Calculated properties

According to r2SCAN meta-GGA, Ge2Sn4Se5Te in No. 156 has a formation energy per atom of -0.3 eV atom⁻¹.
At the vdW-DF2 level, Mg2Cd5Te7 in No. 44 shows a calculated E_gap of 0.6 eV.
At the SevenNet-0 (machine-learned potential) level, TiTa2SiC4 in No. 156 shows a lowest optical phonon frequency at Γ (imaginary shown as negative) of 51.49 cm⁻¹.
At the DFT (PBEsol) level, V2MoO8 in No. 35 (-0.75% uniaxial strain parallel to [010]) (remark: without LO-TO splitting) shows a highest phonon wavenumber at q = 0 (without LO–TO splitting) of 976 cm⁻¹.
At the DFT (PBEsol) level, Cr3Si-type Nb3Pt shows a bulk modulus B of 225 GPa.
According to AFQMC, Al2SnTe in No. 122 has a cohesive energy of 3.419 eV atom⁻¹.
According to PET-OMat-S (machine-learned potential), Pt2AuCu in No. 123 has an average volume per atom of 15 Å³ per atom.
Experiment gives unstrained Pd (Fm-3m) a plasma energy of 5.46 eV (Drude fit by eye to infrared optical constants). According to AM05, face-centered cubic palladium (-1.6% equibiaxial strain in (110)) has a D(E) averaged from about 0.2 eV below to about 0.2 eV above E_F of 2.130 states/eV per atom, an average Fermi velocity of 3.083 10⁵ m/s, a polarization-averaged intraband plasma energy of 7.655 eV, a direction-averaged resistivity scaling figure of merit (ρ_0λ) of 4.004 10⁻¹⁶ Ω m², a strain-induced change in total energy of 5.857 meV atom⁻¹ and a mean in-plane normal stress in the tension-positive convention of -4.058 GPa.